{"compound": "FeGe2LiO6", "space_group": "C2/c", "method": "r2SCAN+U", "max. atomic-sphere spin moment ms [μ_B]": 3.94, "lab value": "FeGe2LiO6 (P21/c): ordered moment 4.48 μB (for Fe, at 1.5 K, by neutron diffraction)"}
{"compound": "intermetallic Mn2PtAu6", "space_group": "C2/m", "method": "r2SCAN", "max. atomic-sphere spin moment ms [μ_B]": 4.26}
{"compound": "intermetallic Co3Ga2Al", "space_group": "P4/mmm", "method": "r2SCAN", "max. atomic-sphere spin moment ms [μ_B]": 0.72}
{"compound": "CoCu2O6Se", "space_group": "C2/c", "method": "r2SCAN+U", "max. atomic-sphere spin moment ms [μ_B]": 2.55}